| Formula | Space group | Case | lab value | Theory | Remark | Highest-frequency Γ mode without LO–TO splitting [cm^-1] |
|---|---|---|---|---|---|---|
| niobium selenide (Nb2Se5) | Fdd2, orthorhombic | - | - | GGA-PBEsol | without LO-TO splitting | 318 |
| B2CS | I-42d | - | - | GGA-PBEsol | without LO-TO splitting | 1019 |
| MgAg2GeS2Te2 | Fmm2, orthorhombic | - | - | GGA-PBEsol | without LO-TO splitting | 314 |
| AlYLi2Se2S2 | C2, monoclinic | - | - | MACE-MPA-0 (machine-learned potential) | without LO-TO splitting | 387 |
| Sn2Al2Se3S | Fmm2, orthorhombic | -4.5% strain applied along the [010] axis | - | GGA-PBEsol | without LO-TO splitting | 440 |
| Ti-Ag compound Ti3Ag | Pm-3n, cubic | - | - | r²SCAN | without LO-TO splitting | 301 |
| magnesium hafnium antimonide (MgHfSb) | P4/nmm, tetragonal | - | - | PET-OMAD-S (machine-learned potential) | without LO-TO splitting | 235 |
| lead hafnium zirconium oxide (Pb2HfZrO6) | P1, triclinic | at p = 6 GPa | - | GGA-PBEsol | without LO-TO splitting | 799 |
| barium strontium oxide (Ba2SrO3) | Immm, orthorhombic | - | - | BEEF-vdW | without LO-TO splitting | 315 |
| Mg2Zn3S5 | Imm2 | - | - | r²SCAN | without LO-TO splitting | 372 |
| Cu3SbS4 | P-43m | - | Cu3SbS4 (I-42m): highest zone-centre phonon = 344 cm⁻¹ (film, Raman) | PET-OMat-S (machine-learned potential) | without LO-TO splitting | 290 |
| Ga3BN2P2 | P-4m2, tetragonal | - | - | r²SCAN | without LO-TO splitting | 719 |
| calcium oxide (CaO3) | Aea2, orthorhombic | - | - | SevenNet-0 (machine-learned potential) | without LO-TO splitting | 806 |
| InAl3As2Sb2 | R3m | - | - | r²SCAN | without LO-TO splitting | 365 |
| ZnCd4SSe4 | Imm2 | +4.5% shear strain between [100] and [010] | - | HSE | without LO-TO splitting | 271 |
| C2GeSi9 | P3m1, trigonal | - | - | PET-MAD-S 1.6 (machine-learned potential) | without LO-TO splitting | 755 |